trigonal CGe2Si2Sn (P3m1), -3% uniaxial deformation along [0001]
functional: GGA-PBEsol
strain energy per atom: 10.54 meV atom⁻¹
uniaxial tensile stress (negative in compression): -5.752 GPa

In6P2AsSb3 (Pmm2)
functional: PET-OMAD-S (machine-learned potential)
remark: without LO-TO splitting
ω_max(Γ): 290 cm⁻¹

Ruddlesden-Popper Ba3S7Zr2 (I4/mmm)
functional: r2SCAN+D3(BJ)-ATM
me*: 0.28 m₀

monoclinic ordered Mg0.5Cd0.5WO4 (P2), +3.6% uniaxial deformation along [001]
functional: GGA-PBE
average volume per atom: 12.4 Å³/atom

wurtzite boron monoarsenide, (0001)-plane biaxial strain: +2.4%, cell clamped out of plane
functional: MACE-MPA-0 (machine-learned potential)
strain energy per atom: 18.91 meV atom⁻¹
average in-plane normal stress (+ tensile, − compressive): 8.631 GPa

Be4Se3S (P-43m), -3% biaxial strain in the (111) plane
functional: GFN1-xTB (tight binding)
minimum optical phonon frequency ω_min at the Γ point (imaginary modes negative): 168.0 cm⁻¹

rhombohedral CHfNW (R3m)
functional: PET-OMat-S (machine-learned potential)
remark: without LO-TO splitting
ω_max(Γ): 691 cm⁻¹

trigonal ordered In0.5Ga0.5N (P3m1)
functional: HSE06@PBE
calculated bandgap: 1.27 eV
experiment: In0.5Ga0.5N (alloy, wurtzite, P63mc): band gap 1.75 eV (film, 295 K, optical absorption)